Simulation summary

Crystal & Space group & Case & Method & Remark & Result & measured \\
\hline
HfSnO4 & P-4m2 & at 3 GPa & revTPSS & - & computed E$_{g}$ 1.96 eV & - \\
NbZrO$_{4}$ & P$\bar{4}$m2 & -1.5% (110) biaxial strain & PBE & - & a-axis lattice constant 3.582 Å; unit-cell parameter c 5.099 Å; ρ$_{calc}$ 6.299 g/cm3; average nearest-neighbor distance 2.061 Å; minimum first-shell distance around O 2.046 Å; d$_{max}$ from O to its first coordination shell 2.075 Å & - \\
delta-hafnium(III) nitride & - & - & PBEsol & - & near-Fermi-level density of states (DOS, window half-width ≈ 0.2 eV) 0.300 states/eV per atom; avg. Fermi velocity v$_{F}$ 10.97 10⁵ m/s & - \\
Cu$_{2}$HgSnSe$_{4}$ & I$\bar{4}$ & -2% (001) biaxial strain & SevenNet-l3i5 (machine-learned potential) & - & volume 25.2 Å³/atom & unstrained Cu2HgSnSe4 (I-42m): volume = 24.25 Å³/atom (diffraction) \\
Ni$_{2}$GaBi & Pmn2$_{1}$ & +0.8% (001) biaxial strain & PBE & - & d$_{max}$ from Ni to its first coordination shell 3.065 Å; (001) out-of-plane strain -0.907 % & - \\
beta-cristobalite silicon(IV) oxide & I$\bar{4}$2d & +0.5% (001) biaxial strain & PBE & - & (001) out-of-plane strain -0.199 % & - \\
copper(I) tetrathiophosphate & Pmc2$_{1}$ & - & PET-OMAD-S (machine-learned potential) & - & volume 17.3 Å³/atom & Cu3PS4 (Pmn21): volume = 17.52 Å³/atom (diffraction) \\
VMo$_{2}$As & I$\bar{4}$2m & - & PBE & - & a-axis lattice constant 9.920 Å; unit-cell parameter c 4.881 Å & - \\
NiAl$_{5}$ & C2/m & -3% uniaxial deformation along [100] & PBE & - & a-axis lattice constant 13.71 Å; lattice parameter b 2.902 Å; unit-cell parameter c 4.768 Å; ρ$_{calc}$ 3.594 g/cm3; average nearest-neighbor distance 2.634 Å; minimum first-shell distance around Al 2.597 Å & - \\
Na$_{6}$Mn$_{7}$O$_{14}$ & R$\bar{3}$ & - & PBE+U & - & total magnetic moment per atom 1.00 Bohr magnetons per atom & - \\
lithium metathioborate & P3m1 & - & LDA & doubtful: the k-points may have missed a band edge, or a crossing of bands & m$_{e}$* 0.40 m_0 & - \\
ordered Sn$_{0.5}$Si$_{0.5}$O$_{2}$ & P2 & +2% (001) biaxial strain & PBEsol & - & volume 15.3 Å³/atom & - \\
MgZnSe2 & Cm & +1.2% uniaxial strain along [001] & PBEsol & - & harmonic mean of the directional hole effective masses 0.357 m_0; ΔE vs. the undeformed cell 0.565 meV per atom; stress along the uniaxial loading direction (positive for tension) 0.663 GPa & - \\
ordered ZnSe$_{0.25}$S$_{0.75}$ & P$\bar{4}$3m & at a pressure of 5 GPa & PBE+U & - & volume 19.8 Å³/atom & - \\
W$_{2}$MoO$_{9}$ & Cmmm & +1.5% (100) biaxial strain & PBE & - & computed minimum direct band gap 1.075 eV & - \\
ordered In$_{0.5}$Ga$_{0.5}$Se & R3m & -1.6% (0001) biaxial strain & LDA & - & ΔE vs. the undeformed cell 4.251 meV per atom; ⟨σ$_{∥}$⟩ (tension positive) -1.704 GPa & - \\
SnSi$_{3}$C$_{2}$Ge$_{2}$ & P3m1 & +2% (0001) biaxial strain & PBEsol & - & computed E$_{g}$ 0.00 eV & - \\
CdMgGe$_{2}$O$_{6}$ & R3 & - & MACE-MPA-0 (machine-learned potential) & - & G$_{H}$ 72.84 GPa; VRH-averaged elastic modulus E 189.3 GPa; C$_{11}$ 315.0 GPa; C$_{12}$ 135.0 GPa; C$_{13}$ 76.93 GPa; C$_{33}$ 237.9 GPa & - \\
In$_{2}$Al$_{5}$As$_{7}$ & I$\bar{4}$m2 & -1.5% (110) biaxial strain & PBEsol & - & harmonic mean of the directional hole effective masses 0.181 m_0; ΔE vs. the undeformed cell 3.441 meV per atom; ⟨σ$_{∥}$⟩ (tension positive) -1.524 GPa & - \\
SnSi2Ge3 & P3m1 & +2% biaxial strain in the (0001) plane & PBE & - & near-Fermi-level density of states (DOS, window half-width ≈ 0.2 eV) 0.043 states/eV per atom & - \\
WSiC$_{2}$ & P3m1 & P3m1 site ordering, fraction of unlike pairs = 38% & PBEsol & - & near-Fermi-level density of states (DOS, window half-width ≈ 0.4 eV) 0.381 states/eV per atom; total energy with respect to the P63mc-ordered phase -68.64 meV per atom & - \\
ZrNb7N8 & P2/m & - & PET-OMat-S (machine-learned potential) & without LO-TO splitting & highest-frequency Γ mode without LO–TO splitting 571 cm⁻¹ & - \\
L12 NaPb$_{3}$ & - & - & PET-MAD-S 1.6 (machine-learned potential) & - & bulk modulus B 33 GPa & - \\
LaBiScAlO$_{6}$ & P4/n & - & MACE-MPA-0 (machine-learned potential) & - & ΔH$_{f}$ -2.92 eV per atom & - \\